We ran rVV10 on Sn2SSeTe2 in P3m1, #156 (-2% equibiaxial strain in (0001)) and found that its lowest zone-centre optic mode frequency (negative when imaginary) is 23.81 cm⁻¹.

We ran DFT (r2SCAN) on Si$_{7}$C in Pmm2 and found that its maximum first-shell bond length around silicon is 2.405 Å.

We ran r²SCAN+D4 on KCuC2 in P42/mmc and found that its V/N is 22.1 Å^3/atom. In the lab, it shows a volume of 22.92 Å³/atom (diffraction).

We ran HSE12s on TaNbWC$_{2}$ in P2/m and found that its computed electronic band gap is 0.00 eV.

When Ca4BiTe2Br in I4/mmm is calculated with MACE-MPA-0 (machine-learned potential), the V/N is 32.9 Å^3/atom.

We ran M05-2X on Ca4AsBiO in I4mm (on the lattice of Ca4AsSbO) and found that its computed electronic band gap is 4.37 eV.

We ran DFT (r2SCAN) on LaIn$_{2}$HgSi in I4mm and found that its lowest zone-centre optic mode frequency (negative when imaginary) is 37.93 cm⁻¹.

When 2H-AgAlO$_{2}$ (+1.5% uniaxial strain along [1-100]) is calculated with hybrid DFT (HSE06), the computed electronic band gap is 2.87 eV. When unstrained AgAlO2 (Pna21) is measured, the band gap is 2.95 eV (powder).

When wurtzite-derived Mg$_{2}$SbN$_{3}$ (-0.8% uniaxial strain along [001]) is calculated with DFT (r2SCAN), the lowest zone-centre optic mode frequency (negative when imaginary) is 140.8 cm⁻¹, the lattice thermal conductivity (κ$_{xx}$ + κ$_{yy}$ + κ$_{zz}$)/3 at 300 K is 41.95 W m-1 K-1 and the lattice thermal conductivity (κ$_{xx}$ + κ$_{yy}$ + κ$_{zz}$)/3 at 300 K with one isotope per element is 43.53 W m-1 K-1.

When Al$_{4}$SnSiS$_{2}$ in I$\bar{4}$ is calculated with DFT-PBEsol, the V/N is 23.0 Å^3/atom.

We ran DFT-PBEsol on Ti$_{3}$Ta$_{6}$Mo$_{2}$W in Immm and found that its V/N is 16.7 Å^3/atom.

We ran DFT (r2SCAN) on L21 NbRu$_{2}$Al (+1% biaxial strain in the (001) plane) and found that its density is 9.056 g/cm3, its average distance from each atom to its closest neighbor is 2.677 Å, its shortest Ru–neighbor distance in the first coordination shell is 2.677 Å, its maximum first-shell bond length around ruthenium is 2.677 Å and its out-of-plane strain ε$_{⊥}$ for the (001) orientation is -0.660 %.

When Al6Ge5 in R-3c is calculated with DFT (r2SCAN), the formation enthalpy is 0.04 eV atom⁻¹.

We ran hybrid DFT (HSE06) on Pb5Sn2S5Se2 in R3m and found that its computed minimum direct energy gap is 0.443 eV.

When BaMgZnAl in F-43m (at 1.5 GPa) is calculated with hybrid DFT (HSE06), the lowest zone-centre optic mode frequency (negative when imaginary) is 96.37 cm⁻¹.

When AuAt in F$\bar{4}$3m is calculated with PET-MAD-S 1.6 (machine-learned potential), the formation enthalpy is 0.10 eV atom⁻¹.

When Ge$_{2}$Sc$_{2}$Se$_{5}$ in R3m is calculated with r²SCAN+rVV10, the formation enthalpy is -1.14 eV atom⁻¹.

When CuAgGeS$_{2}$Te in Cm (+1.5% biaxial strain in the (010) plane) is calculated with DFT-PBEsol, the lowest zone-centre optic mode frequency (negative when imaginary) is 42.82 cm⁻¹.

When In3Al2P3Sb2 in R3m (+0.75% shear strain between [11-20] and [0001]) is calculated with DFT (r2SCAN), the computed electronic band gap is 0.00 eV.

When Cs2ScO6Cl in Fm-3m is calculated with DFT (r2SCAN), the computed minimum direct energy gap is 0.366 eV.

We ran SCAN+rVV10 on ordered MgS$_{0.5}$Te$_{0.5}$ in P3m1 and found that its computed minimum direct energy gap is 2.053 eV.

We ran rMS-RPBEl on Hf$_{2}$MoVN$_{2}$ in Pm (remark: doubtful: it includes the strain energy of another functional's geometry) and found that its formation enthalpy is -0.82 eV atom⁻¹.

When InGaAl2Sb4 in P-4m2, #115 is calculated with PET-MAD-S 1.6 (machine-learned potential), the V/N is 30.7 Å^3/atom.

We ran MEAM (force field) on Fe3Al in Fm-3m and found that its lowest zone-centre optic mode frequency (negative when imaginary) is 232.4 cm⁻¹.

When BaGe2Te3 in P-3m1 is calculated with DFT-PBEsol, the bulk elastic modulus is 45 GPa.

When RhPdCu$_{6}$ in P4/mmm is calculated with MS2 (remark: doubtful), the DOS near E$_{F}$ (about ±0.2 eV) is 0.702 states/eV per atom.

We ran DFT-PBEsol on Al5N2P2As in R3m and found that its formation enthalpy is -0.55 eV atom⁻¹.

When AgCl4In in I-4 (fixed NaInCl4 cell) is calculated with DFT-PBEsol, the lowest zone-centre optic mode frequency (negative when imaginary) is 24.94 cm⁻¹.

We ran PET-OMAD-S (machine-learned potential) on InCu$_{2}$Sn$_{4}$ in R$\bar{3}$m (-1% biaxial strain in the (11-20) plane) (remark: without LO-TO splitting) and found that its highest-frequency Γ mode without LO–TO splitting is 165 cm⁻¹.

When In$_{4}$S$_{2}$Te$_{3}$Se in P1 (+2% biaxial strain in the (010) plane, other dimensions held) is calculated with DFT-PBEsol, the E$_{strain}$ is 3.980 meV per atom and the mean in-plane stress σ$_{∥}$ (positive = tensile) is 0.956 GPa.

We ran MACE-MPA-0 (machine-learned potential) on Zr4Ta4ZnAu3 in I4mm and found that its bulk elastic modulus is 140 GPa.

We ran r²SCAN+SOC on Ag2GeTe3 in Cmc21 and found that its formation enthalpy is -0.08 eV atom⁻¹.